Computed values

1. Sc5Pb3 (P6_3/mcm): r²SCAN+D4 formation enthalpy -0.61 eV/atom [lab value: formation enthalpy -490.4 kJ/mol (high-temperature direct synthesis calorimetry)]
2. KBaB5O9 (P21/c): MS2 formation enthalpy -2.61 eV/atom
3. ZrB12 (Fm-3m): DFT (r2SCAN) formation enthalpy -0.23 eV/atom
4. B1 SrO: DFT (PBEsol) formation enthalpy -2.81 eV/atom [lab value: formation enthalpy -592 kJ/mol (298 K, Kubaschewski thermochemical tables)]
5. Cu12Sb4S13 (I-43m): r²SCAN-L formation enthalpy -0.29 eV/atom [lab value: formation enthalpy -929 kJ/mol, or -0.332 eV per atom (at 298 K, by electromotive force measurements)]
6. GdIn3 (Pm-3m): BEEF-vdW, with its ensemble's spread formation enthalpy -0.41 eV/atom
7. Pt2B (P6_3/mmc): r²SCAN-L formation enthalpy -0.15 eV/atom
8. EuGe2-type SrGe2: r²SCANh formation enthalpy -0.57 eV/atom
9. half-Heusler DyNiSb: vdW-DF-cx formation enthalpy -0.94 eV/atom
10. chrysoberyl (BeAl2O4): MACE-MPA-0 (a learned potential that was trained on PBE), at its own relaxed structure and not DFT's formation enthalpy -2.91 eV/atom [lab value: formation enthalpy -2300.8 kJ/mol (chrysoberyl, 298.15 K)]
11. Tl2CdSnSe4 (I-42m): rVV10 formation enthalpy -0.44 eV/atom
12. L10 TiAl: DFT (r2SCAN) formation enthalpy -0.45 eV/atom [lab value: formation enthalpy -72.7 kJ/mol]